Calculated properties

GGA-PBE predicts that VMo2GeSi5 (I4mm, #107) has a volume of 13.7 Å³ per atom.
GGA-PBEsol gives Mg2CdZnS4 (Cm) a transverse speed of sound in a polycrystal of 2.460 km/s and an elastic Debye temperature of 293.2 K.
GGA-PBEsol gives InAl5N6 (Cm, #8) (+1.2% biaxial strain in the (100) plane) (remark: doubtful) a hole mass (harmonic mean over directions) of 0.986 m_e.
GGA-PBEsol predicts that Cd3MgZn2O6 (P31m, #157) has a volume of 13.8 Å³ per atom.
GGA-PBEsol gives Ru4CoNiAl6 (Cmmm, #65) (+1% biaxial strain in the (001) plane) a net magnetic moment of 0.03 μB per atom.
GGA-PBE gives Mo2Ni3Si (P63/mmc, #194) a formation energy of -0.34 eV per atom.
GFN1-xTB (tight binding) predicts that Al8P7As (Pmm2, #25) has a shear modulus (Hill average) of 35.98 GPa and a Young's modulus (Hill average) of 91.91 GPa.
PBE+D3(BJ) gives ZrTe2 (P-3m1) a density of states within about 0.2 eV of the Fermi level of 0.338 states/eV per atom and a mean Fermi velocity of 5.423 10⁵ m/s.
GGA-PBE predicts that Hf2ZrTi2N5 (R-3m, #166) (+1.5% uniaxial strain along [0001]) has a lattice constant a of 3.139 Å, a lattice constant c of 38.83 Å, a density of 9.231 g/cm³, a mean distance to the nearest neighbour of 2.208 Å, a shortest distance from N to its first shell of neighbours of 2.170 Å and a longest distance from N to its first shell of neighbours of 2.275 Å.
PET-OMat-S (machine-learned potential) predicts that Ru4Ir3 (R-3m) has a bulk modulus of 313 GPa.
MACE-MPA-0 (machine-learned potential) predicts that TiO2 (titanium(IV) oxide) (P42/nmc, #137) has a volume of 10.5 Å³ per atom. Measurements on TiO2 (P42/mnm) find a volume of 10.41 Å³/atom (diffraction).
optB88-vdW predicts that 1T-palladium ditelluride (+1.12% shear strain between [1-100] and [0001]) has a calculated band gap of 0.00 eV. As measured, unstrained PdTe2 (C6, P-3m1) has a band gap of 0 eV (a metal, no gap).
GGA-PBEsol predicts that BaTiO2S (P4/mmm, #123) has a bulk modulus of 125 GPa.
GGA-PBEsol predicts that Sc4YN5 (I4/mmm) (+0.5% uniaxial strain along [001]) has a lattice constant a of 3.229 Å, a lattice constant c of 22.85 Å, a density of 4.723 g/cm³, a mean distance to the nearest neighbour of 2.220 Å, a shortest distance from N to its first shell of neighbours of 2.204 Å and a longest distance from N to its first shell of neighbours of 2.397 Å.
GGA-PBEsol predicts that CSi7 (P3m1, #156) (at 3 GPa) has a density of states within about 0.2 eV of the Fermi level of 0.111 states/eV per atom.
r²SCAN predicts that fluorite-type cobalt disilicide (-1% biaxial strain in the (111) plane) has a density of states within about 0.2 eV of the Fermi level of 0.317 states/eV per atom, a mean Fermi velocity of 7.938 10⁵ m/s and a mean in-plane stress, positive in tension of -3.723 GPa.
GGA-PBEsol predicts that LaTi2S4I (P4/mmm) has a density of 3.969 g/cm³, a mean distance to the nearest neighbour of 2.471 Å, a lattice constant a of 4.696 Å, a lattice constant c of 9.292 Å and a mean distance from the La site to its 8 nearest neighbours of 2.932 Å.
revPBE gives wurtzite beryllium selenide (P63mc, #186) a calculated smallest direct gap of 4.277 eV. When BeSe (zincblende, F-43m) is measured, the smallest direct gap is 5.5 eV (direct gap at zone centre).
GGA-PBEsol gives TaVSe5 (Pm, #6) (at 1 GPa) a longest distance from Se to its first shell of neighbours of 2.494 Å and a change in volume of -5.287 %.
GGA-PBEsol gives SrPbZrTiO6 (Pmm2) (on the lattice of BaSrZrTiO6) a lowest optical phonon at the zone centre (negative if imaginary) of -29.83 cm⁻¹, a mean electronic relative permittivity of 5.763 and a long-wavelength refractive index (mean over directions) of 2.401.
PBE+U predicts that Eu3In4Ge (I4/mcm, #140) has a net magnetic moment of 0.00 μB per atom.
PET-OMat-S (machine-learned potential) gives NbVO5 (Cc, #9) a volume of 11.8 Å³ per atom.
LDA predicts that Pt3PdGeSi3 (Pm) has a density of states within about 0.2 eV of the Fermi level of 0.236 states/eV per atom.
rev-vdW-DF2 predicts that PtPdSe4 (P21/c, #14) (-0.5% biaxial strain in the (001) plane) has a volume of 22.1 Å³ per atom.
GGA-PBEsol gives Li3Na (Fm-3m) a volume of 24.2 Å³ per atom.
GGA-PBE gives Hg (P6/mmm) (+0.8% uniaxial strain along [0001]) an energy relative to the unstrained cell of 0.114 meV/atom and a uniaxial stress, positive in tension of 0.163 GPa.
PET-OMat-S (machine-learned potential) predicts that hcp Ru (P63/mmc) (-0.8% biaxial strain in the (10-10) plane) has a lowest optical phonon at the zone centre (negative if imaginary) of 195.2 cm⁻¹.
PBE+D3 predicts that a 2D sheet of Sb2STe2 has a calculated smallest direct gap of 0.880 eV.
PET-OMat-S (machine-learned potential) gives Ni3Cu2Al5 (P4/mmm) (-1.5% uniaxial strain along [110]) a volume of 12.4 Å³ per atom.
r²SCAN predicts that CsBiF4 (R-3m, #166) (at 6 GPa) has a change in volume of -9.064 %.
SCAN predicts that tetragonal chromium monoboride (+4.5% shear strain between [110] and [001]) has a density of states within about 0.2 eV of the Fermi level of 0.502 states/eV per atom.
GGA-PBE gives wurtzite SiGe an elastic Debye temperature of 444.1 K.